DFT results

* stishovite (silica), pressurized to 2 GPa: GGA-PBEsol hole conductivity effective mass (directional harmonic mean) 1.216 mₑ, VRH shear modulus G 212.7 GPa, E<sub>Hill</sub> 516.9 GPa, elastic constant C<sub>11</sub> 432.0 GPa, elastic constant C<sub>12</sub> 211.0 GPa; vs observed: SiO2 (P42/mnm) at ambient pressure: Young's modulus 536.2 GPa (single crystal, Hill average of measured single-crystal constants); SiO2 (stishovite (rutile structure), P42/mnm) at ambient pressure: C11 453 GPa (298 K), C12 211 GPa (298 K); SiO2 (stishovite, P42/mnm) at ambient pressure: shear modulus 217 GPa